Simulation summary

trigonal CaZnSeTe (P3m1, No. 156) was studied in GW (G0W0@PBE), where its calculated smallest direct gap equals 2.471 eV.

Within GW (G0W0@PBE), ReO3-type scandium fluoride is found to have a calculated smallest direct gap of 11.29 eV.

Within DFT-PBEsol, rhombohedral Al2AsP (R3m, No. 160) is found to have a calculated smallest direct gap of 2.125 eV.

Within HSE03, SrHCl (P63/mmc) is found to have a calculated smallest direct gap of 4.558 eV.

Within DFT-HSE06, monoclinic Mo4Se5Te3 (Pm, No. 6) (-1% biaxial strain parallel to (001)) is found to have a calculated smallest direct gap of 1.304 eV.

Within PBEsol0, NaCl-type barium telluride (+2.4% axial strain along [001] at fixed cross-section) is found to have a calculated smallest direct gap of 3.366 eV.

Within DFT-HSE06, GaBP2 (P-4m2) (at 5 GPa) is found to have a calculated smallest direct gap of 1.322 eV.

Within DFT-PBEsol, rhombohedral PbCdSSe (R3m, No. 160) (-1% axial strain in the [0001] direction) is found to have a calculated smallest direct gap of 0.803 eV.

trigonal selenium (+1% biaxial strain parallel to (0001)) was studied in r²SCAN+rVV10, where its calculated smallest direct gap equals 1.303 eV. Measurements on unstrained Se (P3221) find a smallest direct gap of 1.95 eV (at an unstated temperature).

monoclinic AlB3N4 (C2/m, No. 12) was studied in rev-vdW-DF2, where its calculated smallest direct gap equals 2.787 eV.

Within WC, RuO2 (Fm-3m) (at 3 GPa) is found to have a calculated smallest direct gap of 1.113 eV.

Within PBE+D2, a 2D form of zirconium molybdate (+0.5% in-plane biaxial strain) is found to have a calculated smallest direct gap of 3.393 eV.

vacancy-ordered double perovskite K2TiCl6 (Fm-3m) was studied in LAK, where its calculated smallest direct gap equals 2.606 eV.

Within GFN1-xTB (tight binding), C3Si (P-4m2) (+2% biaxial strain in the (001) plane) is found to have a calculated smallest direct gap of 3.094 eV.

Within PBE+D3(BJ), wurtzite zinc oxide (P63mc, No. 186) is found to have a calculated smallest direct gap of 0.765 eV. In the lab, it shows a band gap of 3.37 eV (wurtzite).

monoclinic PbGeCO6 (P2, No. 3) (at a pressure of 2.5 GPa) was studied in DFT-HSE06, where its calculated smallest direct gap equals 2.544 eV.

LuYAl2O6 (P4/mmm) (at 6 GPa) was studied in HSE06@PBE, where its calculated smallest direct gap equals 5.542 eV.

Within DFT (LDA), Cs4TiSnCl12 (P4/mmm) (at 2 GPa) is found to have a calculated smallest direct gap of 2.190 eV.

orthorhombic NaLiMg2F6 (Amm2, No. 38) was studied in PBEsol+D3, where its calculated smallest direct gap equals 6.855 eV.

Within BLYP, monoclinic KSbS2 (C2/c, No. 15) (shear strain of +2.25% between the [001] and [010] directions) is found to have a calculated smallest direct gap of 1.711 eV. In experiments on unstrained KSbS2 (C2/c), the band gap is 1.67 eV (polycrystal, 300 K, database entry flagged as not calculated).

A 2D form of W2SSe3 (in-plane uniaxial ε = +0.8%, ⊥ shortest lattice translation) was studied in GLLB-SC, where its calculated smallest direct gap equals 2.076 eV.

Within HSE06@PBE, rhombohedral RbLaAsCl (R3m, No. 160) (+1% biaxial strain parallel to (0001)) is found to have a calculated smallest direct gap of 2.682 eV.

monoclinic Ga2PAs (Cm, No. 8) (+2.4% biaxial strain parallel to (010)) was studied in DFT-PBEsol (remark: doubtful: the gap is so narrow that the bands may be crossed or inverted), where its calculated smallest direct gap equals 0.447 eV. Measurements on GaP0.5As0.5 (alloy, F-43m) find a smallest direct gap of 2.04 eV (polycrystal, 1e+17 carriers per cm³, 300 K, electroreflectance).

Within GLLB-SC, trigonal CdZn2Se3 (P3m1, No. 156) (+1% axial strain in the [11-20] direction) is found to have a calculated smallest direct gap of 1.621 eV.

rhombohedral CuBiBr4 (R-3m, No. 166) was studied in PBEsol0, where its calculated smallest direct gap equals 2.253 eV.

Li2S (Fm-3m) (at 4 GPa) was studied in DFT-HSE06, where its calculated smallest direct gap equals 5.896 eV.

WMoSe2Te2 (P3m1) (at 4.5 GPa) was studied in DFT-HSE06, where its calculated smallest direct gap equals 1.693 eV.

Within DFT-PBEsol, ilmenite-type MgGeO3 (R-3) (at 1.5 GPa) is found to have a calculated smallest direct gap of 4.141 eV. In the lab, MgGeO3 (Pbca) at ambient pressure shows an optical gap of 5.68 eV (polycrystal, 295 K, diffuse reflectance).

tetragonal GeZr4O10 (I4/mmm, No. 139) (at a pressure of 12 GPa) was studied in WC, where its calculated smallest direct gap equals 0.665 eV.

high quartz (silica) was studied in DFT-PBE, where its calculated smallest direct gap equals 5.734 eV. In experiments on SiO2 (P42/mnm), the optical gap is 8.75 eV (single crystal, 290 K, optical absorption threshold).

Within DFT-HSE06, rhombohedral Cs4TiGeCl12 (R-3m, No. 166) is found to have a calculated smallest direct gap of 3.671 eV.

Within PBE0@PBE, scheelite-type NaO4I is found to have a calculated smallest direct gap of 4.702 eV.